LDA run on orthorhombic RbCu2VS4 (Ama2) finished: volume = 21 Å3/atom; vs measured: volume 22.71 Å³/atom (293 K, diffraction)
AM05 run on orthorhombic Ga2SnGeS6 (Fdd2) finished: volume = 24 Å3/atom; vs measured: volume 23.79 Å³/atom (298 K, diffraction)